Computed values

TiSi2O6 [C2] by PBEsol -> lowest zone-center optical phonon frequency (negative if imaginary) 75.12 cm⁻¹, orientationally averaged electronic relative permittivity ε_r,∞ 2.885, polarization-averaged long-wavelength refractive index 1.699
ordered Hf0.5Zr0.5N [P3m1], at 12 GPa by PBEsol -> volume per atom 11.1 Å³ per atom
TiNbCo4Al2 [Pmm2] by PET-OMat-S (machine-learned potential) -> K_0 164 GPa
SnCrO5 [Pm] by r2SCAN (remark: doubtful: it includes the strain energy of another functional's geometry) -> formation energy per atom -1.47 eV atom⁻¹
Bi2O2Se [I4/mmm] by HSEsol -> calculated E_g (direct) 2.006 eV
LaYAl2O6 [I-42m], at 8 GPa by SevenNet-0 (machine-learned potential) -> volume per atom 10.3 Å³ per atom
CaCd2As2 [P-3m1] by PBE -> length of lattice vector a 4.454 Å, unit cell dimension c 7.238 Å, density 5.539 g/cm³, average nearest-neighbour interatomic distance 2.809 Å; vs measured: a = 4.391, c = 7.184 Å, density 5.74 g/cm³ (CaAl2Si2 type, X-ray density, X-ray diffraction)
rock-salt TaC [Fm-3m] by PBE -> length of lattice vector a 4.475 Å, density 14.30 g/cm³, average nearest-neighbour interatomic distance 2.237 Å, min. C–1NN distance 2.237 Å, longest C–neighbour distance in the first coordination sphere 2.237 Å; vs measured: a = 4.455 Å (face-centred cubic), density 14.4 g/cm³ (cubic, theoretical)
TaNiSi [F-43m] by PBEsol -> D(E) averaged from about 0.2 eV below to about 0.2 eV above E_F 0.718 states/eV per atom, average electron speed at the Fermi level 3.861 10⁵ m/s, VRH shear modulus G 78.91 GPa, polycrystalline Young's modulus (Hill) 209.5 GPa, C11 304.7 GPa, C12 151.8 GPa
MnFeCoNi [P4mm] by PBE -> total magnetic moment per atom 0.94 μB/atom; vs measured: MnFeCoNi (fcc, Fm-3m): saturation moment per atom 0.19 μB (as-cast, not at 0 K)
Fe5Ni [Cmmm] by EAM (force field) (remark: without LO-TO splitting) -> highest phonon wavenumber at q = 0 (without LO–TO splitting) 383 cm⁻¹
ordered Mg0.25Zn0.75S [Pm-3m], at 7.5 GPa by PBEsol -> length of lattice vector a 4.947 Å, density 4.784 g/cm³, average nearest-neighbour interatomic distance 2.473 Å, min. S–1NN distance 2.473 Å, longest S–neighbour distance in the first coordination sphere 2.473 Å, ΔV/V -6.672 %
Sc6GaC2Bi [P4/mmm] by PBEsol -> D(E) averaged from about 0.2 eV below to about 0.2 eV above E_F 0.496 states/eV per atom
NbCoCu [Imma], +2.4% uniaxial strain along [001], other dimensions held by PBEsol (remark: doubtful) -> total magnetic moment per atom 0.12 μB/atom
cubic antiperovskite Ca3PbO by HSE06 -> calculated band-gap energy 0.39 eV
ordered AlSe0.25S0.75 [P-3m1], P-3m1 order with 0% unlike pairs by PBE+D3(BJ) -> volume per atom 22.2 Å³ per atom
AlGaZnO4 [R3m] by PBE -> length of lattice vector a 3.156 Å, unit cell dimension c 26.05 Å, density 5.013 g/cm³, average nearest-neighbour interatomic distance 1.948 Å, min. Al–1NN distance 2.027 Å, longest Al–neighbour distance in the first coordination sphere 2.050 Å
HfO2 [P4_2/nmc] by MACE-MPA-0 (machine-learned potential) -> C11 351.8 GPa, C12 242.3 GPa, C13 42.95 GPa, C33 264.4 GPa, C44 -9.72 GPa
GaAlS3 [C2/m] by PET-MAD-S 1.6 (machine-learned potential) -> formation energy per atom -1.03 eV atom⁻¹
ordered MoSe1.5Te0.5 [P3m1], +1.5% uniaxial strain along [0001] by HSE06@PBE -> calculated band-gap energy 1.09 eV; vs measured: MoSe1.5Te0.5 (alloy, P63/mmc): optical gap 1.42 eV (1 layer, photoluminescence peak)
CuAl3 [R-3m], +0.5% biaxial strain in the (11-20) plane by PBE -> unit cell dimension c 26.28 Å, density 3.942 g/cm³, average nearest-neighbour interatomic distance 2.664 Å, min. Cu–1NN distance 2.613 Å, longest Cu–neighbour distance in the first coordination sphere 2.840 Å
HfNCl [R-3m], +0.5% biaxial strain in the (0001) plane by r²SCANh -> calculated E_g (direct) 3.579 eV; vs measured: unstrained HfNCl (R-3m): smallest direct gap 4.0 eV (powder, optical spectroscopy)
ordered Sn0.75Ge0.25O2 [R-3] by HSE06@PBE -> calculated E_g (direct) 1.966 eV
TiIrCo2Si4 [Pm] by PW91 -> volume per atom 12.8 Å³ per atom
Bi2SSeTe, nanosheet, -1.5% biaxial strain in its plane by PET-OMat-S (machine-learned potential) -> strain energy 2.997 meV per atom, avg. in-plane σ_2D (tension > 0) -1.042 N/m
Zr3HfO8 [Pmm2], +1.5% uniaxial strain along [100] by PBEsol -> effective mass of electrons 0.78 m_0
Zn3S2Se [P3m1] by r2SCAN -> effective mass of electrons 0.17 m_0
HfPtS4 [P2/m] by rVV10 (remark: doubtful) -> hole effective mass (harmonic mean over directions) 0.651 m_0
Cu3AuBr4 [I4/mmm] by PBE -> density 6.912 g/cm³, average nearest-neighbour interatomic distance 2.669 Å, length of lattice vector a 5.452 Å, unit cell dimension c 11.43 Å, mean Cu-site bond distance (CN = 6) 2.744 Å
ordered Sn0.5Ge0.5S [Pmn2_1] by GW (G₀W₀@PBE) -> calculated band-gap energy 1.03 eV
Sn4S3Se [R-3m], at 1.5 GPa by PBE -> length of lattice vector a 4.137 Å, unit cell dimension c 40.48 Å, density 5.398 g/cm³, average nearest-neighbour interatomic distance 2.914 Å
SnTiO3 [Pm-3m], on the lattice of SnZrO3 by PBEsol -> K_0 82 GPa; vs measured: SnTiO3 (R-3): bulk modulus 23 GPa (synchrotron powder diffraction in a diamond anvil cell to 19 GPa)